## hexagonal ReTe2 (rhenium ditelluride) (P63/mmc, no. 194)
LDA results
formation energy: 0.18 eV/atom

## La2YAlO6 (R-3)
GGA-PBE results
hole mass (harmonic mean over directions): 1.458 m_e

## monoclinic cobalt indium antimonide Co2InSb (P21, no. 4), uniaxially strained by -1.5% along [001]
GGA-PBEsol results
energy relative to the unstrained cell: 1.534 meV/atom
uniaxial stress, positive in tension: -2.152 GPa

## hexagonal scandium ruthenium boride ScRuB (P-62m, no. 189)
r²SCAN results
remark: doubtful: it includes the strain energy of another functional's geometry
formation energy: -0.57 eV/atom

## monoclinic AuSbBr4 (P2/m, no. 10), pressurized to 1 GPa
LDA results
calculated band gap: 0.53 eV

## orthorhombic ordered Hf1.5Ti0.5N (Amm2, no. 38), uniaxially strained by -1.2% along [001]
GGA-PBEsol results
density of states within about 0.2 eV of the Fermi level: 0.438 states/eV per atom
energy relative to the unstrained cell: 2.385 meV/atom
uniaxial stress, positive in tension: -4.231 GPa

## orthorhombic strontium iron oxide Sr4Fe4O11 (Cmmm, no. 65)
r²SCAN results
density of states within about 0.4 eV of the Fermi level: 0.193 states/eV per atom
spin polarisation near the Fermi level: -36.70 %
largest spin moment on one atom: 3.828 μB
measured: ordered moment = 3.55 μB (orthorhombic oxygen-vacancy-ordered perovskite, powder, for Fe, neutron diffraction)

## tetragonal barium tin niobium oxide BaSnNb2O6 (P4/mmm, no. 123), under biaxial strain of -1% in the (001) plane
GGA-PBEsol results
volume: 13.1 Å³/atom

## Ta3W2Ru5 (P2/m), at 16 GPa
GGA-PBE results
lattice constant a: 6.842 Å
lattice constant b: 2.943 Å
lattice constant c: 7.420 Å
density: 15.89 g/cm³
mean distance to the nearest neighbour: 2.600 Å
shortest distance from W to its first shell of neighbours: 2.604 Å

## tetragonal Li2SrTaNbO7 (I4mm, no. 107), uniaxially strained by -2% along [001]
GGA-PBEsol results
calculated band gap: 1.60 eV

## rhombohedral cobalt nickel silicide Co3NiSi4 (R3, no. 146), under biaxial strain of +2% in the (11-20) plane
GGA-PBEsol results
lattice constant c: 7.802 Å
density: 6.605 g/cm³
mean distance to the nearest neighbour: 2.309 Å
shortest distance from Co to its first shell of neighbours: 2.292 Å
longest distance from Co to its first shell of neighbours: 2.782 Å
strain normal to the (11-20) plane: -1.462 %

## Mg2Ni8P (P4/mmm)
GGA-PBE results
magnetic moment: 0.13 μB/atom